Calculated properties

intermetallic Hf4PtAg [P4/mmm]
functional: r2SCAN
average volume per atom: 19.9 Å^3/atom

Au2CS3 [P21/m]
functional: optB88-vdW
average volume per atom: 21.2 Å^3/atom

ScN (scandium mononitride) [P-6m2]
functional: MS-B86bl
average volume per atom: 12.0 Å^3/atom
experiment: ScN (Fm-3m): volume = 11.46 Å³/atom (diffraction)

In2Zn4YLaMg2 [C222]
functional: r2SCAN
average volume per atom: 21.6 Å^3/atom

ZrMn2O6 (zirconium manganese oxide) [P-31m], at 2.5 GPa
functional: MACE-MPA-0 (machine-learned potential)
remark: not the ground state
average volume per atom: 10.8 Å^3/atom

ordered Ti2Sn0.5Ge0.5AsTe2 [I-42m], at 4.5 GPa
functional: HSE06+D3(BJ)
average volume per atom: 18.2 Å^3/atom

NbInTlNaTe4 [I222]
functional: PET-OMat-S (machine-learned potential)
average volume per atom: 35.2 Å^3/atom

BaGa2As2 (barium gallium arsenide) [R-3m]
functional: PBEsol
average volume per atom: 25.5 Å^3/atom
experiment: BaGa2As2 (P21/c): volume = 25.62 Å³/atom (200 K, diffraction)

Ru3Ge2 (ruthenium germanide) [P-3m1]
functional: PBEsol
average volume per atom: 14.8 Å^3/atom

Sc2Se2Te [Immm], at 2 GPa
functional: LAK
average volume per atom: 27.1 Å^3/atom

Ca4La4IrRu [I4/mmm], +1% biaxial strain in the (001) plane
functional: PET-OMat-S (machine-learned potential)
average volume per atom: 37.2 Å^3/atom

SrZn3O4 (strontium zinc oxide) [Pm-3m]
functional: PBEsol
average volume per atom: 11.7 Å^3/atom